Calculated properties

InGa₂AlAs₃P in Cm by DFT-PBEsol -> volume 23 Å³/atom
B₅N₂As₃ in R3m by r²SCAN+SOC -> volume 11 Å³/atom
TiIr7 in Fm-3m, +1% biaxial strain in the (001) plane by OFR2 -> volume 14 Å³/atom
LiYTe₂ in R-3m by WC -> volume 28 Å³/atom
CrB-type tantalum monoboride by PET-OMAD-S (machine-learned potential) -> volume 11 Å³/atom; vs experiment: volume 11.21 Å³/atom (diffraction)
Ca₂LaTaO₆ in C2/m by vdW-DF2 -> volume 15 Å³/atom
TaMnCoGa in F-43m by hybrid DFT (HSE06) -> volume 13 Å³/atom
Rh₂In₂Sn in P-3m1 by DFT-PBEsol -> volume 19 Å³/atom
Hf₂ZrSe₅S in Cm by mBEEF -> volume 26 Å³/atom
Ti₂SiC in P4/mmm by DFT (LDA) -> volume 13 Å³/atom
LiAg₂NbSe₃S in Cm by DFT (r2SCAN) -> volume 29 Å³/atom
BaMgPd₂Ag₂ in P-3m1 by PET-OMAD-S (machine-learned potential) -> volume 22 Å³/atom
RbK₂Cu₃AsP in R3m by DFT-PBEsol -> volume 24 Å³/atom
RaBi₂O₆ in P-31m by r²SCAN+D3(BJ) -> volume 18 Å³/atom
strontium metaniobate in C2/m by DFT (r2SCAN) -> volume 15 Å³/atom; vs experiment: SrNb2O6 (P21/c): volume 13.18 Å³/atom (diffraction)
PbGe₈Si₃ in P3m1, pressure: 4 GPa by DFT (r2SCAN) -> volume 22 Å³/atom
CuTlSe₂ in I-42d by DFT (LDA) -> volume 24 Å³/atom; vs experiment: volume 24.81 Å³/atom (diffraction)
TiOs₂Sn in Fm-3m by DFT (r2SCAN) -> volume 16 Å³/atom
GaAl₂As₃ in I-4m2, uniaxial strain ∥ [001]: -1% by GFN1-xTB (tight binding) -> volume 22 Å³/atom
MgCd₂ZnTe₄ in Amm2 by DFT (LDA) -> volume 31 Å³/atom
Zr₂B in R3m by DFT-PBEsol -> volume 17 Å³/atom
CaZnSe₂ in R-3m by HISS -> volume 22 Å³/atom
YScAs in P4/nmm by DFT-PBEsol -> volume 21 Å³/atom
Be₂ZnCdSe₄ in Pc by MACE-MPA-0 (machine-learned potential) -> volume 22 Å³/atom
Ba₂HgO₃ in R-3m by MACE-MPA-0 (machine-learned potential) -> volume 23 Å³/atom
ordered MgS₀.₅Te₀.₅ in P3m1 by PET-OMAD-S (machine-learned potential) -> volume 27 Å³/atom
Cd₂SbAsS₄Br₂ in Cm by DFT (r2SCAN) -> volume 25 Å³/atom
Zr₂Ni₄ZnAl in P-3m1 by PET-OMat-S (machine-learned potential) -> volume 15 Å³/atom
Cs3AuSeS in R3c by PET-OMAD-S (machine-learned potential) -> volume 41 Å³/atom
Cu₂ZnGeTe₂Se₂ in P1 by vdW-DF-C09 -> volume 25 Å³/atom
InGa₄P₃As₂ in Imm2 by hybrid DFT (HSE06) -> volume 22 Å³/atom
Pd₅Sn in R32 by optB88-vdW -> volume 16 Å³/atom